First-principles data

Cs2SnCl2I2 (I4/mmm) was studied in GGA-PBEsol, where its calculated E_g equals 1.29 eV. In experiments on it, the optical gap is 2.62 eV.

A neutral missing S atom (v_S) (site 2 of 2) in Zn3SSeTe (No. 6) (supercell size: 24 atoms) was studied in HSE, where its calculated widest DOS gap near the Fermi level E_F equals 1.408 eV and its calculated energy of the lowest unoccupied state relative to the highest occupied state equals 1.408 eV.

Within HISS, Ge substituting for Au in A15 V3Au (Pm-3n) (1 in 8) is found to have a N(E) within ~0.4 eV of E_F of 0.561 states/eV per atom.

A neutral Si-on-Ge antisite in TaWGeSi3 (P4mm) (24-atom cell) was studied in optB88-vdW, where its N(E) within ~0.4 eV of E_F equals 0.241 states/eV per atom.

Within HSE, a Bi substitutional on Sb (Bi_Sb) in Cu2SrAsSb (No. 129) (1 in every 8 substituted) is found to have a substitution energy of 0.54 eV.

TiMo3Se8 (Pmm2) was studied in HSE12, where its N(E) within ~0.4 eV of E_F equals 0.167 states/eV per atom.

Ag2Y3Si4 (No. 12) was studied in r²SCAN, where its length of lattice vector a equals 10.73 Å, its b-axis lattice constant equals 4.240 Å and its lattice parameter c equals 8.211 Å.

Within WC, AlSc2Y (No. 123) is found to have a N(E) within ~0.4 eV of E_F of 1.228 states/eV per atom.

Within PBEsol+D3, a P substitutional on Ge (P_Ge) (site 1 of 6) in SnGe3Si (No. 8) (1 in every 18 substituted) (remark: doubtful: it includes the strain energy of another functional's geometry) is found to have a substitution energy of 0.40 eV.

A Be substitutional on Mg (Be_Mg) in B8 MgTe (5.56% Be doping) was studied in HSE, where its calculated widest DOS gap near the Fermi level E_F equals 1.483 eV and its calculated energy of the lowest unoccupied state relative to the highest occupied state equals 1.483 eV. In the lab, undoped MgTe (phase not stated) shows a band gap of 3.6 eV.

A Li substitutional on Mo (Li_Mo) in tetragonal MoBaO4 (1 in every 8 substituted) was studied in HSE, where its calculated energy of the lowest unoccupied state relative to the highest occupied state equals 0.000 eV, its total magnetic moment per cell equals 5 Bohr magnetons and its highest spin moment of any atom equals 1.068 Bohr magnetons.

Within HSE, YScGa (P4/nmm) is found to have a N(E) within ~0.4 eV of E_F of 0.780 states/eV per atom.

Within BEEF-vdW, a neutral missing La atom (v_La) (12-fold site) in Pt4La3Ge4 (No. 71) (33-atom supercell, elemental reference states) (remark: doubtful: it includes the strain energy of another functional's geometry) is found to have a ΔE_f of 4.09 eV.

Within GGA-PBEsol, Rh3W (No. 194) is found to have a length of lattice vector a of 5.439 Å and a lattice parameter c of 4.328 Å. Measurements on it find a = 5.453, c = 4.35 Å (diffraction).

Within GGA-PBEsol, a neutral Au-on-Pd antisite defect (Au_Pd) (next to 4 Au, 6 Pd and 2 Sb) in Au2Pd5Sb (No. 12) (supercell size: 32 atoms) is found to have a N(E) within ~0.4 eV of E_F of 0.455 states/eV per atom.

The (0 0 1) facet of VO (No. 129) (thickness t = 4.5 Å) was studied in GGA-PBEsol, where its net magnetization equals 1.12 μ_B/atom.